Calculated properties

antifluorite dipotassium telluride ((110) plane strained biaxially by -1%) was studied in MACE-MPA-0 (machine-learned potential), where its energy relative to the unstrained cell equals 0.794 meV/atom and its mean in-plane stress, positive in tension equals -0.275 GPa. Within GGA-PBE, chalcopyrite zinc tin antimonide is found to have a lattice constant a of 6.386 Å, a lattice constant c of 12.84 Å, a density of 5.425 g/cm³ and a mean distance to the nearest neighbour of 2.725 Å. Experiment gives it a = 6.273, c = 12.546 Å (chalcopyrite, 298 K) and a density of 5.752 g/cm³ (chalcopyrite, X-ray). monoclinic LiAg3Rh2O6 (space group C2/m, No. 12) (under uniaxial strain of +3% in the [001] direction) was studied in MACE-MPA-0 (machine-learned potential), where its energy relative to the unstrained cell equals 5.154 meV/atom and its uniaxial stress, positive in tension equals 4.367 GPa. A15 Zr3Sn was studied in LDA (VWN), where its density of states within about 0.2 eV of the Fermi level equals 1.423 states/eV per atom. Within GGA-PBEsol, rhombohedral Mn3FeSi4 (space group R3, No. 146) (shear strain of +1.5% between the [1-100] and [0001] directions) is found to have a net moment of 0.3 μB per atom. NiAs-type chromium monoantimonide (space group P63/mmc, No. 194) (P63/mmc starting geometry) was studied in MACE-MPA-0 (machine-learned potential), where its volume equals 21 Å³ per atom. As measured, CrSb (P63/mmc) has a volume of 19.88 Å³/atom (diffraction). tetragonal Fe3Co2Pt (space group P4/mmm, No. 123) was studied in revTPSS, where its net moment equals 2.1 μB per atom. monoclinic HfZrSi3 (space group Cc, No. 9) ((001) plane strained biaxially by -2.4%) was studied in r²SCAN, where its lattice constant a equals 5.365 Å, its lattice constant b equals 12.97 Å, its lattice constant c equals 5.263 Å, its density equals 7.354 g/cm³, its mean distance to the nearest neighbour equals 2.564 Å and its shortest distance from Si to its first shell of neighbours equals 2.420 Å. Within GGA-PBEsol, tetragonal Mo2CoNi2 (space group I4mm, No. 107) is found to have a net moment of 0.4 μB per atom. cubic Al4AsP3 (space group P-43m, No. 215) was studied in LDA, where its bulk modulus equals 87 GPa. Within GGA-PBE, Li (space group Fm-3m) (+3% biaxial strain in the (111) plane) is found to have a density of states within about 0.2 eV of the Fermi level of 0.484 states/eV per atom, a mean Fermi velocity of 8.389 10⁵ m/s, an energy relative to the unstrained cell of 3.997 meV/atom and a mean in-plane stress, positive in tension of 0.890 GPa. Zn2SbBr (space group P3m1) was studied in GGA-PBEsol, where its volume equals 28 Å³ per atom. Within LDA, monoclinic yttrium tribromide (space group C2/m, No. 12) is found to have a volume of 32 Å³ per atom. Within PET-MAD-S 1.6 (machine-learned potential), W2MoGeSi5 (space group Cm) is found to have an energy of formation of -0.3 eV per atom. rhombohedral LaAlO3 (space group R-3c) (+2.25% uniaxial strain along [11-20]) was studied in GW (G₀W₀@PBE), where its theoretical band gap equals 5.3 eV. When unstrained LaAlO3 (perovskite, R-3c) is measured, the band gap is 5.6 eV. A free-standing 2D crystal of Sn2Ge2SeTe3 (strained +1.6% along both in-plane axes) was studied in rev-vdW-DF2, where its mean electron mass equals 0.34 electron masses. Within r²SCAN, tetragonal Sr2NbZrO6 (space group P4/mmm, No. 123) is found to have a density of states within about 0.2 eV of the Fermi level of 0.228 states/eV per atom. tetragonal lutetium orthotantalate (space group P-4m2, No. 115) was studied in LDA (remark: doubtful), where its hole mass (harmonic mean over directions) equals 1.267 m_e. orthorhombic InAlAs2 (space group Amm2, No. 38) was studied in RPBE, where its density of states within about 0.2 eV of the Fermi level equals 0.572 states/eV per atom and its mean Fermi velocity equals 6.024 10⁵ m/s. Within LDA (VWN), NbMoCo6 (space group P-6m2) (-0.75% uniaxial strain along [0001]) (remark: doubtful) is found to have a net moment of 0.0 μB per atom. AgFeNiAl (space group F-43m) (on the lattice of RuFeNiAl) was studied in GGA-PBEsol, where its density of states within about 0.2 eV of the Fermi level equals 0.793 states/eV per atom, its mean Fermi velocity equals 3.354 10⁵ m/s, its spin polarisation near the Fermi level equals -56.43 % and its largest spin moment on one atom equals 2.622 μB. Within SCAN, rhombohedral hafnium zirconate (space group R-3m, No. 166) (external pressure of 1.5 GPa) is found to have a volume of 11 Å³ per atom. orthorhombic Cd2PbO4 (space group Pbam, No. 55) was studied in GGA-PBEsol, where its density of states within about 0.4 eV of the Fermi level equals 0.034 states/eV per atom. rhombohedral NaBiHf2O6 (space group R3, No. 146) was studied in GGA-PBEsol, where its mean electron mass equals 0.58 electron masses. Hf2Ti3N5 (space group R-3m) (-1% biaxial strain in the (0001) plane) was studied in PET-MAD-S 1.6 (machine-learned potential), where its energy relative to the unstrained cell equals 2.656 meV/atom and its mean in-plane stress, positive in tension equals -4.163 GPa. Within PET-OMat-S (machine-learned potential), hexagonal Ca2SbBr (space group P-6m2, No. 187) is found to have a bulk modulus of 26 GPa. Within GGA-PBEsol, Ba2PbZr3O9 (space group P4/mmm) (remark: doubtful) is found to have a mean electron mass of 0.58 electron masses. Within GGA-PBE, cubic perovskite barium metatitanate ((110) plane strained biaxially by -4.5%) is found to have a volume of 12 Å³ per atom. In the lab, unstrained BaTiO3 (Pm-3m) shows a volume of 12.86 Å³/atom (diffraction). Within GGA-PBEsol, KLaSn2O6 (space group P4/mmm) (remark: without LO-TO splitting) is found to have a top optical phonon of 732 cm⁻¹. Within GW (G₀W₀@PBE), trigonal Ge3Si5 (space group P3m1, No. 156) ((0001) plane strained biaxially by -1.5%) is found to have a theoretical smallest direct gap of 1.440 eV. Within PW91, monoclinic Cd3MgSn2O8 (space group Pm, No. 6) ((100) plane strained biaxially by +1%) (remark: doubtful) is found to have a hole mass (harmonic mean over directions) of 3.247 m_e. Within PET-OMat-S (machine-learned potential), Ti2NbVSi4 (space group Pmm2) (remark: without LO-TO splitting) is found to have a top optical phonon of 397 cm⁻¹.